{"compound": "tetragonal Mg2CuScS4", "space_group": "I-42m", "method": "HSE06", "theoretical smallest direct gap [eV]": 3.460, "hole mass (harmonic mean over directions) [m_e]": 1.626}
{"compound": "rhombohedral Pb7SSe5Te", "space_group": "R3m", "system": "+1.5% uniaxial strain along [0001]", "method": "PBEsol", "remark": "doubtful: the gap is so narrow that the bands may be crossed or inverted", "theoretical smallest direct gap [eV]": 0.261}
{"compound": "triclinic PdPtSe2O6", "space_group": "P-1", "system": "-2% uniaxial strain along [001]", "method": "r2SCAN+rVV10", "theoretical smallest direct gap [eV]": 1.484}
{"compound": "trigonal LiAg2TlSe2", "space_group": "P-3m1", "method": "HSE06", "theoretical smallest direct gap [eV]": 0.837, "hole mass (harmonic mean over directions) [m_e]": 0.360}
{"compound": "monoclinic C18H8N4O2", "space_group": "P2_1/c", "system": "at 1 GPa", "method": "HSE06+D3(BJ)", "theoretical smallest direct gap [eV]": 2.567}
{"compound": "monoclinic Be2Si2PAs3", "space_group": "C2", "method": "HSE06", "theoretical smallest direct gap [eV]": 1.685, "median energy of the optical transitions [eV]": 5.594}
{"compound": "CI3F", "space_group": "Pnma", "system": "at 3 GPa", "method": "HSE06+D3(BJ)", "theoretical smallest direct gap [eV]": 2.650}
{"compound": "PbCd3S4", "space_group": "Pm", "system": "+2.25% biaxial strain in the (001) plane", "method": "LDA", "theoretical smallest direct gap [eV]": 1.328}
{"compound": "Na2InBiI6", "space_group": "R3", "system": "-0.5% biaxial strain in the (0001) plane", "method": "HSE06", "theoretical smallest direct gap [eV]": 2.247, "hole mass (harmonic mean over directions) [m_e]": 0.440, "energy relative to the unstrained cell [meV/atom]": 0.148, "mean in-plane stress, positive in tension [GPa]": -0.083}
{"compound": "monoclinic NaLaZr2O6", "space_group": "C2/c", "method": "HSE06", "theoretical smallest direct gap [eV]": 5.354, "energy relative to the R3 structure [meV/atom]": 106.7}
{"compound": "SnCdS2", "space_group": "P-3m1", "method": "HSE06", "theoretical smallest direct gap [eV]": 1.263}
{"compound": "O3-sodium cobalt oxide", "method": "HSE03", "theoretical smallest direct gap [eV]": 3.928}
{"compound": "lanthanum stannate pyrochlore", "system": "+1.5% shear strain between [001] and [110]", "method": "PBEsol", "theoretical smallest direct gap [eV]": 2.826, "expt.": "unstrained La2Sn2O7 (pyrochlore, Fd-3m): band gap 4.5 eV"}
{"compound": "monoclinic Ba8Te3SeH8", "space_group": "C2/m", "method": "r2SCAN", "theoretical smallest direct gap [eV]": 2.035}
{"compound": "Mg4CdHgBe2Se8", "space_group": "Pm", "method": "HSE06", "theoretical smallest direct gap [eV]": 2.066}
{"compound": "Ca8BiSbTe4Br2", "space_group": "C222", "method": "CAM-B3LYP", "theoretical smallest direct gap [eV]": 3.736}
{"compound": "trigonal RbNaPb2P2", "space_group": "P3m1", "method": "HSE06", "theoretical smallest direct gap [eV]": 0.929}
{"compound": "tetragonal K2NaGeOF5", "space_group": "I4mm", "system": "+2.25% biaxial strain in the (110) plane", "method": "HSE06", "theoretical smallest direct gap [eV]": 5.276, "hole mass (harmonic mean over directions) [m_e]": 3.084, "energy relative to the unstrained cell [meV/atom]": 2.544, "mean in-plane stress, positive in tension [GPa]": 1.552}
{"compound": "trigonal BaCaAg2As2", "space_group": "P-3m1", "system": "-0.75% uniaxial strain along [11-20]", "method": "HSE06", "theoretical smallest direct gap [eV]": 0.516, "energy relative to the unstrained cell [meV/atom]": 0.806, "uniaxial stress, positive in tension [GPa]": -0.747}
{"compound": "trigonal indium(II) sulfide", "space_group": "P-3m1", "method": "revPBE0", "theoretical smallest direct gap [eV]": 2.436, "expt.": "InS (orthorhombic, Pnnm): smallest direct gap 2.58 eV (single crystal, 10 K, optical absorption)"}
{"compound": "trigonal CsGeO6Cl", "space_group": "P312", "system": "-1.6% uniaxial strain along [11-20]", "method": "r2SCAN0", "theoretical smallest direct gap [eV]": 5.518}
{"compound": "cubic K2LiGaF6", "space_group": "Fm-3m", "system": "at 7.5 GPa", "method": "revPBE0", "theoretical smallest direct gap [eV]": 10.38}
{"compound": "rhombohedral GeI3", "space_group": "R-3", "system": "on the lattice of SiI3", "method": "revPBE0", "theoretical smallest direct gap [eV]": 3.692}
{"compound": "monoclinic AlSBr", "space_group": "C2/m", "method": "evGW0@PBEsol", "theoretical smallest direct gap [eV]": 5.772}